Calculated properties

w-BN (space group P63mc), at 6 GPa by GW (G0W0@PBE) → calculated smallest direct gap 10.33 eV [experimental value: BN (hexagonal layered, P63/mmc): smallest direct gap = 6.36 eV (film, 300 K, photocurrent excitation spectroscopy)]
antifluorite Na2Se (space group Fm-3m) by PBEsol+SOC → calculated smallest direct gap 1.880 eV
InAl3P4 (space group P-43m), with the lattice vectors of InAl3As4 by HSE06@PBE → calculated smallest direct gap 2.405 eV
KCl by HSE06@PBE → calculated smallest direct gap 6.548 eV [experimental value: band gap = 8.5 eV (rock-salt, approximate)]
c-BAs, (111) plane strained biaxially by +1.2% by r2SCAN meta-GGA → calculated smallest direct gap 3.275 eV [experimental value: unstrained BAs (F-43m): smallest direct gap = 4.12 eV (298 K, ellipsometry)]
ScYGaN3 (space group P3m1), with the lattice vectors of ScInGaN3 by GGA-PBEsol → calculated smallest direct gap 1.611 eV
GaYN2 (space group P-4m2) by PW91 → calculated smallest direct gap 1.826 eV
ceria (CeO2) (space group Fm-3m), -0.75% biaxial strain in the (001) plane by WC → calculated smallest direct gap 2.059 eV [experimental value: unstrained CeO2 (cubic fluorite, Fm-3m): smallest direct gap = 3.27 eV (powder, UV-vis absorption)]